When cubic intermetallic NbPdCu$_{4}$ in F-43m is calculated with hybrid DFT (HSE06), the density of states within about 0.2 eV of the Fermi level is 0.476 states/eV per atom, the shear modulus (Hill average) is 79.27 GPa, the Young's modulus (Hill average) is 206.2 GPa, the elastic constant C11 is 276.0 GPa, the elastic constant C12 is 121.0 GPa and the elastic constant C44 is 80.45 GPa.
We ran revTPSS on monoclinic lanthanum scandium zirconium phosphide (La$_{2}$ScZrP$_{4}$) in P2/m and found that its density of states within about 0.2 eV of the Fermi level is 0.245 states/eV per atom.
When CaZnSn in P63mc (at 1.5 GPa) is calculated with MS2, the density of states within about 0.2 eV of the Fermi level is 0.121 states/eV per atom.
We ran AM05 on tetragonal intermetallic Ti$_{3}$Cu$_{4}$ in I4/mmm and found that its density of states within about 0.2 eV of the Fermi level is 0.564 states/eV per atom, its spin polarisation near the Fermi level is 0.58 % and its largest spin moment on one atom is 0.253 μB. In experiments on it, the ordered moment is 0.17 μB (single crystal, for Ti, 5 K, single-crystal neutron diffraction).
When tetragonal scandium manganese silicide (ScMn$_{2}$Si$_{2}$) in I4/mmm (cell parameters taken from DyMn$_{2}$Si$_{2}$) is calculated with WC, the density of states within about 0.2 eV of the Fermi level is 0.591 states/eV per atom, the spin polarisation near the Fermi level is -14.66 % and the largest spin moment on one atom is 1.827 μB.
We ran r²SCAN+rVV10 on V2Mn in I4/mmm (-1.5% biaxial strain in the (110) plane, other dimensions held) and found that its density of states within about 0.2 eV of the Fermi level is 0.449 states/eV per atom, its mean Fermi velocity is 5.394 10⁵ m/s, its energy relative to the unstrained cell is 9.560 meV/atom and its mean in-plane stress, positive in tension is -8.725 GPa.
When tetragonal intermetallic CaSc$_{2}$Ni$_{3}$ in P4/mmm is calculated with r²SCAN+rVV10, the density of states within about 0.2 eV of the Fermi level is 0.655 states/eV per atom.
When tetragonal lanthanum molybdenum gallium carbide (LaMo$_{2}$Ga$_{2}$C) in P4/mmm (cell parameters taken from LaMo$_{2}$Si$_{2}$C) is calculated with DFT-PBEsol, the density of states within about 0.2 eV of the Fermi level is 0.553 states/eV per atom.